With optB88-vdW, we obtain for TiNi<sub>2</sub>AuZn<sub>2</sub> (P4mm, no. 99) a computed E<sub>g</sub> of 0.00 eV.

Calculations on SnSi2N4 (P21/m) with DFT-r2SCAN yield a computed E<sub>g</sub> of 2.71 eV.

With HSE03, we obtain for TiSnPt<sub>2</sub>S<sub>2</sub>Se<sub>6</sub> (Cm, no. 8) a computed E<sub>g</sub> of 0.55 eV.

Calculations on Sr<sub>3</sub>As<sub>4</sub> (Fdd2, no. 43) with HSE06@PBE yield a computed E<sub>g</sub> of 1.09 eV.

Calculations on the (001) surface of alpha-cristobalite SiO2 (P41212) (12.4 Å film) with HSE06@PBE yield a computed E<sub>g</sub> of 5.56 eV. In the lab, bulk SiO2 (amorphous, fused silica) shows a band gap of 9.0 eV (298 K).

Calculations on a sheet of HfSSe with DFT-HSE06 yield a computed E<sub>g</sub> of 1.63 eV.

With DFT-PBE, we obtain for CaLa<sub>5</sub>(010) (C2/m, no. 12) (7.5 Å thick) a computed E<sub>g</sub> of 0.00 eV.

Calculations on the (010) surface of Ge2STe (Cm) (8.1 Å film) with DFT-PBEsol yield a computed E<sub>g</sub> of 0.92 eV.

Calculations on monoclinic zirconium dioxide with DFT-PBEsol yield a computed E<sub>g</sub> of 3.57 eV. In the lab, it shows a band gap of 5.5 eV.

With WC, we obtain for the (001) surface of rutile CrO2 (P42/mnm) (7.2 Å film) a computed E<sub>g</sub> of 0.00 eV.

With PBE+D3(BJ), we obtain for InGa<sub>3</sub>O<sub>6</sub> (R3, no. 146) a computed E<sub>g</sub> of 1.74 eV. Measurements on (In0.25Ga0.75)2O3 (alloy) find a band gap of 4.55 eV (film).

Calculations on an atomically thin sheet of HfS<sub>2</sub> (hafnium disulfide) with DFT-PBEsol yield a computed E<sub>g</sub> of 1.28 eV.

Calculations on Cs<sub>2</sub>ClBr(10-10) (R-3m, no. 166) (4.4 Å thick) with HSE06@PBE yield a computed E<sub>g</sub> of 4.43 eV.

Calculations on Al<sub>4</sub>PAs<sub>3</sub> (Amm2, no. 38) with DFT-PBEsol yield a computed E<sub>g</sub> of 1.18 eV.

Calculations on Bi<sub>2</sub>Sb<sub>2</sub>S<sub>3</sub>Te<sub>3</sub> (Cm, no. 8) with HSE06@PBE yield a computed E<sub>g</sub> of 0.59 eV.

Calculations on the (10-10) surface of Li3N (P6/mmm) (12.5 Å film) with HSE06@PBE yield a computed E<sub>g</sub> of 1.86 eV. Experimentally, bulk Li3N (hexagonal alpha-Li3N, P6/mmm) has a band gap of 2.18 eV (single crystal, optical measurement).

Calculations on TiTaC (P3m1) with DFT-r2SCAN yield a computed E<sub>g</sub> of 0.00 eV.

With HSEsol, we obtain for Sn<sub>3</sub>Ge<sub>3</sub>N<sub>8</sub> (Pm, no. 6) a computed E<sub>g</sub> of 2.00 eV.

Calculations on zinc-blende cadmium selenide(110) (F-43m, no. 216) (4.3 Å thick) with HSE06@PBE yield a computed E<sub>g</sub> of 2.69 eV. As measured, bulk CdSe (sphalerite, F-43m) has a band gap of 1.7 eV (300 K, direct).

Calculations on ZrNBr (Pmmn) with DFT (LDA) yield a computed E<sub>g</sub> of 1.64 eV.

Calculations on t-tellurium(10-11) (19.2 Å thick) with HSE06+D3(BJ) yield a computed E<sub>g</sub> of 0.00 eV. Experiment gives bulk Te (hexagonal, P3121) a band gap of 0.33 eV.

Calculations on the (010) surface of LiAsSe2 (Cc) (10.8 Å film) with DFT-PBEsol yield a computed E<sub>g</sub> of 0.76 eV. Measurements on bulk LiAsSe2 (Cc) find an optical gap of 1.06 eV (at an unstated temperature).

With DFT-PBE, we obtain for a (010)-oriented Ge3SSeTe surface (#8) (8.0 Å slab) a computed E<sub>g</sub> of 0.76 eV.

With PBE+D3(BJ), we obtain for the (0001) surface of β-Si3N4 (P63/m) (7.3 Å film) a computed E<sub>g</sub> of 1.90 eV. In the lab, bulk Si3N4 (amorphous) shows a band gap of 5.0 eV (298 K).